## Hf2ReCo3 [P63/mmc, no. 194]
r²SCAN results
calculated bandgap energy: 0.00 eV

## perovskite BaSnO3
an optimally tuned hybrid with spin-orbit coupling results
calculated bandgap energy: 3.10 eV
experiment: band gap = 3.1 eV (perovskite)

## Zn8Se7S [F-43m, no. 216]
HSE results
calculated bandgap energy: 2.53 eV

## Sr3B2N4 [Pm-3m, no. 221]
HSE results
calculated bandgap energy: 3.03 eV

## perovskite KMgF3
an optimally tuned hybrid results
calculated bandgap energy: 13.17 eV

## BaBOF3 [P21/c, no. 14]
HSE results
calculated bandgap energy: 9.14 eV

## beta-B2O3
DD-RSH-CAM results
calculated bandgap energy: 12.96 eV
experiment: B2O3 (α, hexagonal, P3121): band gap = 9.0 eV

## Li2TeS3 [P21/c, no. 14]
HSE results
calculated bandgap energy: 1.61 eV
experiment: band gap = 1.95 eV (powder, diffuse reflectance)

## Zn2GeSiN4 [P21, no. 4]
r²SCAN results
calculated bandgap energy: 3.15 eV

## Li2Mn3F8 [R-3m, no. 166]
r2SCAN+U results
calculated bandgap energy: 3.34 eV

## Na2LiAlF6 [P21/c]
r²SCAN results
calculated bandgap energy: 8.56 eV

## Ga(SH)S [Pna21, no. 33]
HSE results
calculated bandgap energy: 3.79 eV

## t-Na3PS4
HSE results
calculated bandgap energy: 3.33 eV
experiment: band gap = 4.05 eV (powder, UV-vis diffuse reflectance)

## HfMn [Pm-3m, no. 221]
r²SCAN results
calculated bandgap energy: 0.00 eV

## NaAsTe2 [C2]
HSE results
calculated bandgap energy: 0.98 eV

## Rb3Ag3Bi2 [R-3m, no. 166]
HSE results
calculated bandgap energy: 1.53 eV

## Ti2ZnGe3 [Amm2, no. 38]
r²SCAN results
calculated bandgap energy: 0.00 eV

## YSb3 [P63/mmc, no. 194], no spin
r²SCAN results
calculated bandgap energy: 0.00 eV

## MgCdZn2S4 [I-42m, no. 121]
HSE results
calculated bandgap energy: 3.21 eV

## BaBi2O6 [P-31m, no. 162]
r2SCAN+rVV10 results
calculated bandgap energy: 1.92 eV
experiment: optical gap = 1.93 eV (diffuse reflectance)

## ilmenite-type ZnTiO3
DD-r2SCANH with spin-orbit coupling results
calculated bandgap energy: 5.24 eV
experiment: band gap = 3.06 eV

## C6H8N10 [P21/c, no. 14]
evGW0 results
calculated bandgap energy: 5.57 eV

## In3Sn [C2/m, no. 12]
r²SCAN results
calculated bandgap energy: 0.00 eV
experiment: In3Sn (I4/mmm): band gap = 0 eV (a metal, no gap)

## Tl2Sn2S5 [C2/c, no. 15]
HSE results
calculated bandgap energy: 2.12 eV
experiment: band gap = 1.17 eV

## Cu2ZnSiTe2Se2 [P1, no. 1]
HSE results
calculated bandgap energy: 1.69 eV

## SrV2H6 [P6/mmm, no. 191]
r²SCAN results
calculated bandgap energy: 1.02 eV

## LiBeH3 [C2]
HSE results
calculated bandgap energy: 5.72 eV

## BaZnOS [Cmcm]
r2SCAN+rVV10 results
calculated bandgap energy: 2.61 eV
experiment: band gap = 3.9 eV (powder, diffuse reflectance)

## WOsB4 [P-6m2]
r²SCAN results
calculated bandgap energy: 0.00 eV

## Rb2HgSnSe4 [I-42m, no. 121]
HSE results
calculated bandgap energy: 2.41 eV

## V8Ga [R-3, no. 148]
r²SCAN results
calculated bandgap energy: 0.00 eV

## YMoO3 [Pnma, no. 62]
HSE results
calculated bandgap energy: 2.70 eV